Calculated properties

1. Sn3Si5 in Cm: DFT (r2SCAN) DOS near E_F (about ±0.4 eV) 0.148 states/eV per atom
2. CaMg2Bi2 in P-3m1, No. 164, neutral Bi-on-Mg antisite defect, 30-atom host supercell, chemical potentials taken from the elemental phases: vdW-DF-cx (remark: doubtful: it includes the strain energy of another functional's geometry) formation energy E_f 2.1 eV
3. GeSi4C4Sn in P3m1, neutral C vacancy (site 3 of 4), 30-atom cell: GFN1-xTB (tight binding) DOS near E_F (about ±0.4 eV) 0.143 states/eV per atom
4. gallium selenide, neutral vacancy on the Se sublattice in a sheet, periodic cell with 36 atoms: DFT-PBEsol electron affinity 4.6 eV
5. NiClI in R3m: PBE+D3(BJ) ΔE_f -0.5 eV/atom
6. calcium magnesium silicide (001) surface in Pnma, No. 62, 16.5 Å thick: DFT (LDA) ionization potential 2.8 eV
7. Hf4N3 (100) surface in I4/mmm, No. 139, 11.2 Å thick: PET-MAD-S 1.6 (machine-learned potential) E_surf 1.8 J/m²
8. VCo2Sn in Fm-3m, No. 225: DFT (LDA) (remark: doubtful) DOS near E_F (about ±0.4 eV) 1.134 states/eV per atom, spin polarization around the Fermi energy 24.60 %
9. ScZnSi in P-6m2, No. 187: DFT (r2SCAN) lattice constant a 4.127 Å, unit cell dimension c 3.332 Å
10. 2H-gold: DFT (r2SCAN) (remark: doubtful) DOS near E_F (about ±0.2 eV) 0.290 states/eV per atom
11. PbSnSeTe in R3m, (11-20) surface, 8.8 Å film: DFT (r2SCAN) (remark: doubtful: it includes the strain energy of another functional's geometry) E_surf 0.2 J/m²
12. Pt2SSe3 in Pm, No. 6, ultrathin sheet, 1L: rev-vdW-DF2 (remark: doubtful) electron affinity 4.8 eV
13. Ag4BrClI2 in I4mm, No. 107, ultrathin sheet, N = 2 layers: PBE0@PBE calculated min. direct gap 3.188 eV
14. FeCoPd2 in Pmmm, (110) surface, 6.6 Å film: DFT (r2SCAN) DOS near E_F (about ±0.2 eV) 0.645 states/eV per atom, spin polarization around the Fermi energy -65.68 %, largest single-site spin moment (m_max) 3.383 μ_B
15. c-boron phosphide (110) surface, 9.6 Å thick: DFT-PBE calculated E_gap 0.5 eV [observed: bulk BP (adamantine, F-43m): band gap 2.0 eV (300 K)]
16. WMoSe4 in P-3m1, No. 164, vanadium dopant on a Mo site, sublattice concentration 1/6: PBE+D3(BJ) lattice constant a 3.282 Å, unit cell dimension c 25.29 Å, average of the 6 shortest interatomic distances from the doping site 2.479 Å, per-atom volume change ΔV/V_0 -0.569 %
17. TiWAgCu2 in I4mm, No. 107: PET-OMat-S (machine-learned potential) C44 78.71 GPa, Poisson's ratio from the Hill-averaged bulk and shear moduli 0.356, polycrystalline longitudinal sound velocity 4.412 km/s, polycrystalline shear wave velocity 2.089 km/s, θ_D from the mean sound velocity 285.4 K
18. MoVS2Se2 in P3m1, No. 156, neutral vacancy on the Mo sublattice, 24-atom host supercell, chemical potentials taken from the elemental phases: rev-vdW-DF2 formation energy E_f 5.6 eV
19. Mn2CoCuAl4 in Pmmm, No. 47: PET-OMat-S (machine-learned potential) cell volume per atom 13 Å³/atom
20. Zr2As3P in Pm, No. 6, neutral vacancy on the As sublattice (site 4 of 6), 24-atom host supercell, chemical potentials taken from the elemental phases: PET-OMat-S (machine-learned potential) formation energy E_f 2.1 eV
21. RhNiAs (100) surface in P4/nmm, No. 129, 7.1 Å thick: DFT (r2SCAN) (remark: doubtful: it includes the strain energy of another functional's geometry) E_surf 1.6 J/m²
22. InGa2AlO6 in R3, No. 146, neutral Al-on-In antisite defect, 40-atom host supercell, chemical potentials taken from the elemental phases: DFT (LDA) (remark: doubtful: it includes the strain energy of another functional's geometry) formation energy E_f -3.3 eV
23. Ru2CuAl in Pmn21, No. 31: PET-OMat-S (machine-learned potential) ΔE_f -0.1 eV/atom
24. C49 titanium disilicide: MACE-MPA-0 (machine-learned potential) cell volume per atom 14 Å³/atom [observed: TiSi2 (Fddd): volume 14.14 Å³/atom (diffraction)]
25. W in Im-3m, (110) surface, 4.5 Å film: revPBE DOS near E_F (about ±0.2 eV) 0.917 states/eV per atom
26. Zr4C3N in R-3m, (11-20) surface, 6.6 Å film: PET-OMAD-S (machine-learned potential) E_surf 3.2 J/m²
27. NbMo3S8 in P-6m2, No. 187, neutral vacancy on the S sublattice (site 1 of 4), 36-atom host supercell, chemical potentials taken from the elemental phases: optB88-vdW (remark: doubtful: it includes the strain energy of another functional's geometry) formation energy E_f 3.1 eV
28. PdTa2Se5 in Cmcm, No. 63: r2SCAN+D3(BJ) DOS near E_F (about ±0.4 eV) 0.182 states/eV per atom
29. GaAlN2, slab cut parallel to the (11-20) plane, ~8 Å thick, outermost Ga replaced by B: DFT-PBE mean nearest-neighbour distance 1.736 Å, vertical height h between the lowest and highest atoms 5.893 Å, d_NN between a substituted site and the rest of the film 1.458 Å
30. indium in Im-3m, No. 229: DFT (r2SCAN) DOS near E_F (about ±0.2 eV) 0.449 states/eV per atom, mean Fermi speed 15.47 10⁵ m/s
31. RhCo2 in P-3m1, No. 164: SevenNet-0 (machine-learned potential) modulus of rigidity (Hill average) 68.28 GPa, VRH Young's modulus 185.2 GPa, C11 353.2 GPa, C12 162.7 GPa, C13 141.7 GPa, C33 335.9 GPa
32. HCdOCl in P63mc, No. 186, N dopant on an O site, sublattice concentration 1/8: DFT (r2SCAN) lattice constant a 3.677 Å, unit cell dimension c 10.37 Å, mean separation between the doped site and its nearest neighbour (NN) 1.023 Å, per-atom volume change ΔV/V_0 0.462 %